[r2SCAN] TiGeO4 in Pmc21: cell volume per atom = 12.6 Å³/atom
[r2SCAN] BaVO2H in P4/mmm: cell volume per atom = 12.5 Å³/atom
[PBEsol] Be3 Hg1 S3 Se1 in R3m, +1% strain applied along the [112̄0] axis: cell volume per atom = 17.3 Å³/atom
[LDA] Pb1 Se2 Te2 Zn3 in Cm: cell volume per atom = 23.5 Å³/atom
[r2SCAN] L10 VPt, (100) in-plane biaxial strain of +1.5%: cell volume per atom = 14.3 Å³/atom; vs experiment: unstrained VPt (P4/mmm): volume 14.08 Å³/atom (diffraction)
[PET-MAD-S 1.6+D3(BJ) (machine-learned potential)] zinc-blende MgTe: cell volume per atom = 33.1 Å³/atom; vs experiment: MgTe (P63mc): volume 33.00 Å³/atom (diffraction)
[HISS] ordered Sc₀.₄In₀.₂Al₀.₄N in C2/m: cell volume per atom = 10.2 Å³/atom
[LDA] Cl1 O3 Tl1 in R3m: cell volume per atom = 15.4 Å³/atom
[SOGGA11] Al2 As2 Bi1 In1 in Pm: cell volume per atom = 27.0 Å³/atom
[HISS] ordered Hg₀.₂₅Zn₀.₇₅S₀.₅Se₀.₅ in Cmm2: cell volume per atom = 22.5 Å³/atom
[EAM (force field)] D022 MoNi₃ in I4/mmm: cell volume per atom = 11.9 Å³/atom; vs experiment: MoNi3 (Pmmn): volume 11.90 Å³/atom (diffraction)
[optB88-vdW] hcp Hf in P63/mmc, -1% biaxial strain in the (10-10) plane: cell volume per atom = 21.8 Å³/atom; vs experiment: unstrained Hf (P63/mmc): volume 22.38 Å³/atom (diffraction)